Simulation summary

According to DFT (LDA), the (100) surface plane of Ru$_{5}$Si$_{3}$ (Pbam) (10.4 Å thick layer) has a calculated band-gap energy of 0.00 eV.
At the DFT (PBEsol) level, Sr$_{3}$Si$_{6}$N$_{2}$O$_{12}$ (P$\bar{3}$) shows an average electron effective mass of 0.46 m0.
At the SevenNet-0 (machine-learned potential) level, LuScGaAlO$_{6}$ (R3) (remark: doubtful: the cell and its end members may not have kept one structure) shows an energy relative to the composition-weighted average of Lu$_{2}$GaAlO$_{6}$ and Sc$_{2}$GaAlO$_{6}$ in their R3 forms of 0.912 meV/atom.
At the LAK level, WSnTe2Se2 (P-1) shows an average DOS within approximately ±0.4 eV of the Fermi level of 0.448 states/eV per atom.
At the DFT (PBEsol) level, spinel MgSc$_{2}$S$_{4}$ shows a calculated max. energy gap near E$_{F}$ of 1.453 eV and a calculated highest occupied to lowest unoccupied eigenvalue gap of 1.453 eV. Measurements on it find a band gap of 3.0 eV (powder, 300 K, optical).
At the PBE+D4 level, Zn replacing B in AlBN$_{2}$ (Pmc2$_{1}$) (site fraction 1/16) (remark: doubtful: it includes the strain energy of another functional's geometry) shows a substitution energy of 3.51 eV.
At the DFT (PBEsol) level, the (11$\bar{2}$0) surface plane of AgAl (P$\bar{6}$m2) (8.8 Å thick layer) shows a workfunction of 4.17 eV.
According to DFT (r2SCAN), Te replacing P (9-fold site) in LiCo$_{6}$P$_{4}$ (P$\bar{6}$m2) (x_Te = 25%) has a lattice parameter a of 6.803 Å, a ⟨d⟩ from the doped site to its 9 NNs of 2.456 Å and a relative change in mean atomic volume of 10.65 %.
According to DFT (PBEsol), Ag substituting for Zn (site 3 of 3) in Mg2Zn3O5 (Cm) (1 in 9) has a total spin magnetic moment of the cell of 0.997 Bohr magnetons and a max. atomic spin moment m$_{s}$ of 0.289 Bohr magnetons.
At the DFT (PBEsol) level, the (001) surface plane of HfOS (P2$_{1}$3) (8.5 Å thick layer) shows an IP of 5.17 eV.
At the DFT (PBE) level, Si replacing Ga in zinc-blende GaN (site fraction 1/27) shows a lattice parameter a of 4.548 Å, a ⟨d⟩ from the doped site to its 4 NNs of 1.804 Å and a relative change in mean atomic volume of -0.062 %.
At the DFT (LDA) level, the (100) surface plane of VMoC (I$\bar{4}$m2) (8.3 Å thick layer) (remark: doubtful: it includes the strain energy of another functional's geometry) shows an E$_{surf}$ of 2.68 J m-2.
According to DFT (r2SCAN), the (001) surface plane of HfZr$_{2}$N$_{3}$ (I4/mmm) (20.6 Å thick layer) (remark: doubtful: it includes the strain energy of another functional's geometry) has an E$_{surf}$ of 1.67 J m-2.
At the optB88-vdW level, the (001) surface plane of rock-salt TlBr (Fm$\bar{3}$m) (6.8 Å thick layer) shows a calculated direct band gap of 3.080 eV. Experimentally, bulk TlBr (Pm-3m) has a smallest direct gap of 3.05 eV (optical).
At the DFT (PBE) level, Co3PtSi4 (R3) shows an average DOS within approximately ±0.4 eV of the Fermi level of 0.351 states/eV per atom.
According to optB86b-vdW, ordered Bi$_{2}$S$_{1.5}$Te$_{1.5}$ (Cm) (remark: doubtful: it includes the strain energy of another functional's geometry) has a formation energy of -0.33 eV/atom.
At the r2SCAN+D3(BJ) level, a 2D form of SnSSe (Cm) (1 monolayer) shows an average nearest-neighbor distance of 2.615 Å, a thickness between the outermost atoms of 3.269 Å, a lattice parameter a of 3.741 Å and a lattice parameter b of 19.39 Å.
According to MACE-MPA-0 (machine-learned potential), ordered Sn$_{0.2}$Si$_{0.8}$ (C2/m) has a formation energy of 0.08 eV/atom.
At the DFT (PBEsol) level, the (100) surface of HfCoNiSi2 (I-4m2) (3.7 Å film) (remark: doubtful: the cells may differ in a second way, such as a distortion that only some of them made, so their differences needn't come from the stated change) shows a workfunction of 4.47 eV.
At the DFT (PBEsol) level, the (11$\bar{2}$0) surface plane of VSiC$_{2}$ (R3m) (6.2 Å thick layer) shows a workfunction of 4.57 eV.
At the DFT (PBEsol) level, HfSiC2 (P1) shows a lattice parameter a of 3.286 Å, a lattice parameter b of 5.967 Å and a c of 10.89 Å.
According to r2SCAN+D4, a neutral interstitial H atom in Li$_{3}$SbS$_{3}$ (R$\bar{3}$) (28-atom host supercell) has a total spin magnetic moment of the cell of 1 Bohr magnetons and a max. atomic spin moment m$_{s}$ of 0.325 Bohr magnetons.
According to r2SCAN+D3(BJ), InAl$_{3}$Ga$_{2}$N$_{6}$ (Cm) has a calculated band-gap energy of 2.49 eV.
According to HSE06@PBE, a 2D form of WSeTe (P$\bar{3}$m1) (4-layer slab) has a calculated direct band gap of 1.737 eV.
According to LDA+U, Mn2SeSO8 (#38) (remark: doubtful: it includes the strain energy of another functional's geometry) has an energy relative to the composition-weighted average of MnSO$_{4}$ and MnSeO$_{4}$ in their Cmcm forms of 5.405 meV/atom.
According to DFT (PBEsol), In$_{4}$Ga$_{4}$As$_{6}$SbP (Pm) has a mass density of 5.383 g/cm3, an average nearest-neighbor distance of 2.507 Å, a lattice parameter a of 7.247 Å, a lattice parameter b of 4.168 Å, a c of 13.90 Å and an angle between the a and c axes of the conventional cell of 100.0 deg.
According to DFT (r2SCAN), Sn$_{4}$S$_{5}$TeSe$_{2}$ (Cm) has a lattice parameter a of 13.06 Å, a lattice parameter b of 7.614 Å and a c of 7.578 Å.
At the DFT (PBEsol) level, a neutral native O interstitial in HfWO$_{5}$ (Pmma) (28-atom host supercell, chemical potentials taken from the elemental phases) (remark: doubtful: it includes the strain energy of another functional's geometry) shows a defect formation enthalpy ΔH$_{f}$ of 0.64 eV.
According to DFT (LDA), Bi replacing Sn in ilmenite-type ZnSnO$_{3}$ (R$\bar{3}$) (site fraction 1/8) (remark: doubtful: it includes the strain energy of another functional's geometry) has a substitution energy of 3.07 eV.
According to PBE0@PBE, alpha-Ga$_{2}$O$_{3}$ has a calculated max. energy gap near E$_{F}$ of 5.140 eV and a calculated highest occupied to lowest unoccupied eigenvalue gap of 5.140 eV. In the lab, Ga2O3 (R-3c) shows a band gap of 5.1 eV (α, corundum).
According to MACE-MPA-0 (machine-learned potential), the (100) surface of VMoPt4 (C2/m) (16.8 Å film) has an E$_{surf}$ of 2.14 J m-2.
According to DFT (PBE), rhombohedral BiFeO3 (R3c) has a calculated max. energy gap near E$_{F}$ of 1.093 eV and a calculated highest occupied to lowest unoccupied eigenvalue gap of 1.093 eV.